Cd$_2$Ca$_2$P$_2$Te (space group #166) by r2SCAN+rVV10 => calculated E$_P$ at the smallest direct gap 0.00 eV, calculated absorption onset relative to the band gap 0.22 eV
Ge2SiO6 (space group P312) by r2SCAN+rVV10 => crystallographic density D$_x$ 5.78 g/cm3, energy relative to competing phases 145 meV per atom, cohesive energy E$_c$ 5.48 eV/atom
CdTlLiO$_3$ (space group #44) by DFT-r2SCAN => formation energy -1.24 eV/atom
ZnBeSe$_4$C$_4$N$_4$ (space group #81) by DFT-r2SCAN => electronic part of the relative permittivity at the r²SCAN level 3.00
V$_{12}$Sr$_{19}$O$_{49}$ (space group #143), no spin by DFT-r2SCAN => atomic volume 16.5 Å³ per atom
Cs2HF (space group P4/mmm) by DFT-r2SCAN => crystallographic density D$_x$ 4.68 g/cm3, energy relative to competing phases 53 meV per atom, cohesive energy E$_c$ 2.65 eV/atom
Cu$_{15}$Mg$_6$Li$_{15}$Sb$_4$ (space group #164) by DFT-PBEsol => net spin moment 0.00 μB/atom
LiNaTeO$_4$ (space group #26) by DFT-HSE06 => calculated direct gap E$_g$^dir 3.64 eV
ilmenite-type TlSbO$_3$ by r2SCAN with spin-orbit coupling => spin splitting at the bottom of the conduction band with the r2SCAN meta-GGA 0.000 meV, r2SCAN spin splitting at the valence band maximum 0.000 meV, linear spin-splitting coefficient at the conduction band minimum (r2SCAN) 0.00 eV Å, coefficient of the k-linear term in the valence-band-edge spin splitting calculated with r2SCAN 0.00 eV Å, valley splitting energy at the top of the valence band with the r2SCAN meta-GGA 0.000 meV
PdK$_2$H$_8$F$_{12}$ (space group #2) by r2SCAN+rVV10 => net spin moment 0.00 μB/atom
Al$_2$ScLuO$_6$ (space group #26) by DFT-r2SCAN => electronic part of the relative permittivity at the r²SCAN level 3.98
HoSI (space group #59) by AMSET in r2SCAN with spin-orbit coupling => Seebeck coefficient calculated with AMSET at 300 K and a hole concentration of 10¹⁹ cm⁻³ 280 μV K⁻¹
ZnNaP (space group #194) by r2SCAN+rVV10 => formation energy -0.54 eV/atom
Ga$_3$Na$_4$N$_3$ (space group #156) by DFT-r2SCAN => atomic volume 18.4 Å³ per atom
AlAuSr (space group #129) by DFT-r2SCAN => crystallographic density D$_x$ 6.99 g/cm3, cohesive energy E$_c$ 3.60 eV/atom, electronic DOS g(E$_F$) 0.523 per eV per atom
LiF (space group #109) by r2SCAN+rVV10 => atomic volume 12.7 Å³ per atom [lab value: LiF (Fm-3m): volume = 8.17 Å³/atom (diffraction)]
KP$_2$N$_3$F$_2$ (space group #157) by G0W0 from r2SCAN, before the exciton => calculated QP gap E$_g$ (G₀W₀, no e–h interaction) 8.10 eV
InLi$_3$Te$_2$I$_2$ (space group #166) by r2SCAN+rVV10 => calculated direct gap E$_g$^dir 0.95 eV
Ta$_2$O$_5$ (space group #65) by DFT-r2SCAN => calculated bandgap energy 2.69 eV [lab value: Ta2O5 (phase not stated): band gap = 4.0 eV]
Sn$_2$InI$_4$Cl (space group #140) by DFT-HSE06 => calculated bandgap energy 2.61 eV
Pb$_2$Li$_2$Te$_3$ (space group #166) by DFT-HSE06 => calculated bandgap energy 1.68 eV
Mg$_2$B$_{24}$C (space group #118) by DFT-r2SCAN => ε(0) 10.2
InSeBr (space group #156) by r2SCAN+rVV10 => crystallographic density D$_x$ 4.78 g/cm3, cohesive energy E$_c$ 3.07 eV/atom [lab value: InSeBr (CdCl2 type, R-3m): density = 5.11 g/cm³ (experimental density, not X-ray)]
Li$_2$Sb (space group #189) by DFT-PBEsol => net spin moment 0.00 μB/atom